A neutral Cr-on-Ti antisite (Cr_Ti) in HfTiCr₄ (space group F4̄3m, no. 216) (24-atom cell) was studied in DFT-HSE06, where its density of electronic states g(E) within roughly 0.4 eV on either side of the Fermi level equals 0.414 states/eV per atom.

HfNbN₂ (space group Pbcm, no. 57) was studied in DFT-r2SCAN, where its density of electronic states g(E) within roughly 0.4 eV on either side of the Fermi level equals 0.293 states/eV per atom.

Within r2SCAN+SOC, the (110) surface of TiTaMo2 (space group Cmcm) (10.3 Å film) is found to have a surface energy of 2.98 J m⁻².

Within DFT-HSE06, PrCo₂Si₂ (space group I4/mmm, no. 139) is found to have a computed E_gap of 0.00 eV.

Within rev-vdW-DF2, a neutral Nb-on-Mo antisite in NbWMoS6 (space group P3m1) (36-atom cell, from the pure elements) (remark: doubtful: it includes the strain energy of another functional's geometry) is found to have a ΔE_f of -0.62 eV.

Within DFT-r2SCAN, the Ag₃MnF₇(010) surface (space group Cm, no. 8) (10.6 Å film) (remark: doubtful: it includes the strain energy of another functional's geometry) is found to have a surface energy of 0.38 J m⁻².

the Fr₂WBr₆(111) surface (space group Fm3̄m, no. 225) (18.5 Å film) was studied in DFT-PBEsol, where its surface energy equals 0.08 J m⁻².

Ta-site Bi (Bi_Ta) in TaPd (space group P4/nmm, no. 129) (1 in 16) was studied in r2SCAN+rVV10+SOC, where its density of electronic states g(E) within roughly 0.4 eV on either side of the Fermi level equals 0.505 states/eV per atom.

The (11-20) surface of CsTlO2 (space group R-3m) (3.5 Å film) was studied in DFT-PBEsol, where its surface energy equals 0.21 J m⁻².

A (100) film of CaMgPd (about 14 Å thick, with Sn for the outermost Mg) was studied in DFT-PBEsol, where its mean nearest-neighbour (NN) spacing equals 2.805 angstrom, its geometric thickness (center to center of the outermost atoms) equals 13.88 angstrom and its distance from a substituted site to the nearest host atom in the film equals 2.592 angstrom.

Sb-site Ge (Ge_Sb) in Cs₂LiSb (space group Cmcm, no. 63) (1 in 8) was studied in DFT-r2SCAN, where its total spin magnetic moment of the cell equals 1 μ_B and its maximum site-projected spin moment equals 0.290 μ_B.

Within DFT-r2SCAN, hexagonal-diamond Ge (space group P6₃/mmc, no. 194) is found to have a unit-cell edge length a of 3.995 angstrom, a length of lattice vector c of 6.601 angstrom, a crystal density of 5.286 g/cm³, a mean nearest-neighbour (NN) spacing of 2.452 angstrom and an average distance between Ge and its 4 nearest neighbours of 2.456 angstrom. In the lab, Ge (P63/mmc) shows a = 3.986, c = 6.577 Å (nanostructure, synchrotron X-ray diffraction). In the lab, Ge (diamond cubic, Fd-3m) shows a density of 5.323 g/cm³ (293 K).

Within DFT-HSE06, a (10-10) film of FePt₂ (about 13 Å thick) is found to have a total magnetic moment per atom of 1.40 μB per atom.

Within DFT-r2SCAN, the (100) surface of LaPdAuSn2 (space group P4/nmm) (9.2 Å film) is found to have a density of electronic states g(E) within roughly 0.2 eV on either side of the Fermi level of 0.560 states/eV per atom.

Within DFT-r2SCAN, the orthorhombic TlO₄Cl(100) surface (9.3 Å film) is found to have a computed minimum direct energy gap of 5.388 eV.

Within DFT-PBEsol, the Mg₄Sn₃(110) surface (space group Immm, no. 71) (7.9 Å film) is found to have a work function of 3.86 eV.